Computed values

LuVPO (space group Pmma), +2% biaxial strain parallel to (100), zero out-of-plane strain
functional: HSE06
calculated band gap: 1.24 eV

Ga2AlN3 (space group P3m1)
functional: HSE06
calculated band gap: 3.81 eV
experiment: Ga2AlN3 (alloy, P63mc): band gap 4.09 eV (film, photoluminescence peak)

CO2-III
functional: PBEsol+D3
calculated band gap: 6.47 eV

FeSi2 (space group P6/mmm)
functional: LDA
calculated band gap: 0.00 eV
experiment: FeSi2 (β, Cmce): band gap 0.89 eV (direct, optical absorption)

ZrAlGe (space group Cmcm)
functional: r2SCAN
calculated band gap: 0.00 eV

Cd3Zn4SSe6 (space group Cm), +0.75% [010] uniaxial strain
functional: BLYP
calculated band gap: 0.98 eV

Ta3Nb3Pt2 (space group Pmm2)
functional: r2SCAN+SOC
calculated band gap: 0.00 eV

Ge (space group C2/m)
functional: PBEsol
remark: doubtful: the gap is so narrow that the bands may be crossed or inverted
calculated band gap: 0.08 eV

Ge6Se5Te (space group C2/m)
functional: MS2
calculated band gap: 0.00 eV

perovskite CdTiO3 (space group Pnma), +0.8% [001] uniaxial strain
functional: evGW0@r2SCAN
calculated band gap: 3.87 eV
experiment: unstrained CdTiO3 (Pnma): band gap 2.8 eV (powder, diffuse reflectance)

CuAlSSe (space group I2_12_12_1)
functional: HSEsol
calculated band gap: 2.57 eV

PbZnSSe (space group Cm)
functional: HSE06
calculated band gap: 1.63 eV

InSbF6 (space group R-3)
functional: DSH
calculated band gap: 6.36 eV

Ni5AlSe2 (space group I4/mmm)
functional: LDA
calculated band gap: 0.00 eV

HfMoVTe6 (space group P3m1)
functional: HSE06
calculated band gap: 0.00 eV

MgLu2B6 (space group P6/mmm), ordered, space group P6/mmm, 33% unlike pairs
functional: HSE06
calculated band gap: 0.00 eV